Simulation summary

Within GW (G0W0 from PBE), PbBr₂ (space group Cmce) (-0.5% biaxial strain in the (001) plane) is found to have a calculated energy gap of 3.7 eV. Experiment gives unstrained PbBr2 (Pnma) a band gap of 4.1 eV (8 K, two-photon excitation spectroscopy).
Within DFT (PBE), HfSi3C2Ge2 (space group Cm) is found to have a calculated energy gap of 0.0 eV.
Within PBEsol+D3(BJ), Si2CO6 (space group C222) is found to have a calculated energy gap of 5.9 eV.
ordered MgS₀.₂₅Se₀.₂₅Te₀.₅ (space group Cm) was studied in DFT (PBEsol), where its calculated energy gap equals 1.8 eV.
Within RPBE, gamma-TiH (space group P4₂/mmc) (at 2.5 GPa) is found to have a calculated energy gap of 0.0 eV.
NbMo3Se8 (space group Pmm2) was studied in PBE+D3(BJ), where its calculated energy gap equals 0.0 eV.
Within GW (G0W0 from PBE), ordered Zr₀.₇₅Hf₀.₂₅O₂ (space group P4̄m2) is found to have a calculated energy gap of 5.7 eV.
Within GW (G0W0 from LDA), AlBN₂ (space group P3m1) (+4.5% biaxial strain in the (0001) plane) is found to have a calculated energy gap of 5.8 eV.
Within B3LYP, CuNbO3 (space group R-3c) (-3% uniaxial strain along [11-20]) is found to have a calculated energy gap of 1.5 eV. When unstrained CuNbO3 (C2/m) is measured, the band gap is 1.89 eV (powder, diffuse reflectance).
Na2NiTiO4 (space group P2/m) (+1.5% biaxial strain in the (100) plane, other dimensions held) was studied in RPBE+U, where its calculated energy gap equals 2.3 eV.
ordered GaP₀.₂As₀.₆Sb₀.₂ (space group Cm) was studied in HSE06 hybrid DFT, where its calculated energy gap equals 1.3 eV.
Within DFT (PBE), IrMoO₅ (space group Amm2) (+3% biaxial strain in the (001) plane) is found to have a calculated energy gap of 0.0 eV.